Calculated properties

Within r²SCAN, ordered Ge0.25Si0.75O2 (P3, no. 143) is found to have a m_e* of 0.61 mₑ.

Within MS2, RuCu3 (Pmmm, no. 47) is found to have an electronic DOS in a window of about ±0.2 eV centered on the Fermi energy of 0.695 states/eV per atom and a Fermi velocity averaged over the Fermi surface of 4.139 10⁵ m/s.

Within SevenNet-0 (machine-learned potential), ordered PbHf0.5Ti0.5O3 (P4/mmm, no. 123) is found to have a frequency of the lowest Γ-point optical mode (negative values denote imaginary frequencies) of -213.8 cm^-1.

Within GGA-PBEsol, MoB2 (P6_3/mmc, no. 194) (at p = 4 GPa) is found to have an electronic DOS in a window of about ±0.4 eV centered on the Fermi energy of 0.278 states/eV per atom.

Within GGA-PBEsol, CuCoPtNi (Pmmm, no. 47) is found to have a V/N of 12.0 A^3/atom.

Within PET-OMat-S (machine-learned potential), L10 NiPt (P4/mmm) is found to have a bulk modulus of 212 GPa.

Within vdW-DF-C09, Sr2TiSnO6 (I4/m) is found to have a V/N of 12.6 A^3/atom.

ordered ScTa0.5Nb0.5O4 (C2, no. 5) was studied in r²SCAN (remark: doubtful), where its harmonic mean of the directional hole effective masses equals 4.501 mₑ.

Ge3Ga2Te6 (R3m, no. 160) (+1% equibiaxial strain in (0001)) was studied in rev-vdW-DF2, where its unit-cell parameter a equals 4.150 Å, its c equals 60.91 Å, its theoretical density equals 6.159 g/cc, its mean nearest-neighbour (NN) spacing equals 2.831 Å, its d_min(Te–first shell) equals 2.809 Å and its d_max from Te to its first coordination shell equals 2.989 Å.

ordered Si0.5Ge0.375Sn0.125 (Pm, no. 6) (+1.5% equibiaxial strain in (100)) was studied in GGA-PBE, where its unit-cell parameter a equals 6.602 Å, its lattice constant b equals 4.075 Å, its c equals 7.087 Å, its theoretical density equals 3.910 g/cc, its mean nearest-neighbour (NN) spacing equals 2.452 Å and its d_min(Sn–first shell) equals 2.604 Å.

Fe7Co5Ni2 (P2/m, no. 10) (-1% equibiaxial strain in (001)) was studied in EAM (force field), where its E_strained − E_unstrained equals 1.117 meV atom⁻¹ and its mean biaxial stress (tension positive) equals -1.575 GPa.

In2PAs (P-4m2) was studied in GFN1-xTB (tight binding), where its elastic stiffness constant C44 equals 23.53 GPa, its ν_H equals 0.359, its empirical Vickers hardness estimate equals 2.826 GPa, its polycrystalline P-wave velocity equals 4.081 km/s, its polycrystalline transverse sound velocity equals 1.915 km/s and its Debye temperature (elastic) equals 213.2 K.

Within PET-OMat-S (machine-learned potential), TlBiS2 (R-3m) (-1.2% uniaxial strain along [11-20]) is found to have a frequency of the lowest Γ-point optical mode (negative values denote imaginary frequencies) of 36.54 cm^-1.

ZrWO5 (Pmm2, no. 25) was studied in GGA-PBE, where its m_e* equals 0.67 mₑ.

TiPtSe4 (P2/m, no. 10) (lattice fixed to that of TiPtS4) was studied in vdW-DF-cx, where its calculated E_g equals 0.00 eV.

Within GGA-PBEsol, Ba2TiTaO6 (P4/mmm) is found to have a theoretical density of 7.581 g/cc, a mean nearest-neighbour (NN) spacing of 2.165 Å, a unit-cell parameter a of 4.032 Å, a c of 8.078 Å and an average distance from the Ba site to its 12 nearest neighbors of 2.854 Å.

W6Cr7 (R-3m) (+0.75% biaxial strain in the (0001) plane) was studied in PET-OMat-S (machine-learned potential), where its V/N equals 13.9 A^3/atom.

In experiments on NbN (Fm-3m), the shear modulus is 165 GPa (Voigt average of elastic constants measured by neutron scattering), the Young's modulus is 360 GPa (cubic, 298 K), the C12 is 134 GPa (295 K, neutron scattering) and the C44 is 117 GPa (295 K, neutron scattering). In experiments on NbN (hexagonal epsilon-NbN, P63/mmc), the transverse speed of sound is 4.91 km/s (ceramic, 300 K, ultrasonic interferometry). NbN (Fm-3m, no. 225) was studied in GGA-PBEsol, where its Fermi velocity averaged over the Fermi surface equals 9.002 10⁵ m/s, its G_H equals 136.9 GPa, its E_Hill equals 361.7 GPa, its elastic stiffness constant C12 equals 146.4 GPa, its elastic stiffness constant C44 equals 79.75 GPa and its polycrystalline transverse sound velocity equals 4.022 km/s.

Within r²SCAN, AgCuAu (I4mm, no. 107) (at p = 16 GPa) is found to have a theoretical density of 14.45 g/cc, a mean nearest-neighbour (NN) spacing of 2.611 Å and an average distance from the Au site to its 14 nearest neighbors of 2.870 Å.

Within r²SCAN, Sc5InN6 (Cmmm, no. 65) (+1% equibiaxial strain in (100)) is found to have a V/N of 11.8 A^3/atom.

Within GGA-PBE, Pb2SnSe2Te (P3m1) (at 1.5 GPa) (remark: doubtful: the gap is so narrow that the bands may be inverted) is found to have a harmonic mean of the directional hole effective masses of 0.086 mₑ.

AgPbFeF6 (P-31c, no. 163) was studied in PBE+U, where its magnetic moment equals 0.00 μ_B/atom.

Ba2SrHf3O9 (P4/mmm, no. 123) was studied in r²SCAN, where its m_e* equals 0.49 mₑ.

Within GGA-PBE, rhombohedral BaTiO3 (R3m) (+1.5% shear strain between [0001] and [11-20]) is found to have an E_strained − E_unstrained of 0.322 meV atom⁻¹ and a tangential stress of 0.502 GPa.